cubic Rb2SnBr6: theory against experiment

Bulk modulus: experiment: 13.3 GPa (Brillouin scattering / ultrasonics) | calculated: r2SCAN+rVV10 17 GPa; PBEsol 12.83 GPa; r2SCAN 13 GPa; PET-OMat-S+D3(BJ) (machine-learned potential) 14.76 GPa; PBE 9.38 GPa; MACE-MPA-0 (machine-learned potential) 8.91 GPa
C12: experiment: 10.4 GPa (Brillouin scattering / ultrasonics) | calculated: r2SCAN+rVV10 13.2 GPa; PBEsol 9.85 GPa; PBE 7.23 GPa; MACE-MPA-0 (machine-learned potential) 5.36 GPa; PET-OMat-S+D3(BJ) (machine-learned potential) 11.91 GPa
Lattice constant a: experiment: 10.678 Å (powder X-ray diffraction); 10.58 Å (K2PtCl6 type); 10.577 Å (single crystal, 101 K, single-crystal X-ray diffraction); 10.6 Å (J1_1 (K2PtCl6 type), diffraction) | calculated: HSEsol 10.64 Å; PBE+D3 10.68 Å; r2SCANh 10.75 Å; LDA 10.33 Å; r2SCAN+D3 10.63 Å; PBE0 10.87 Å; optB86b-vdW 10.63 Å; HSE06 10.92 Å; PBE 11 Å; rVV10 10.67 Å; RPBE 11.52 Å; PBEsol 10.63 Å; r2SCAN+D4 10.67 Å; r2SCAN 10.75 Å